Crystal & Symmetry & Case & Method & Volume [Å³ per atom] & expt. \\
\hline
TiCs₂F₆ & P3̄m1, No. 164 & (0001) biaxial strain, ε = -1.5% & GGA-PBEsol & 17.9 & unstrained TiCs2F6 (P-3m1): volume = 18.59 Å³/atom (295 K, diffraction) \\
Mg₂BaSb₂ & P3̄m1, No. 164 & - & PET-OMat-S+D3(BJ) (machine-learned potential) & 31.7 & volume = 31.92 Å³/atom (diffraction) \\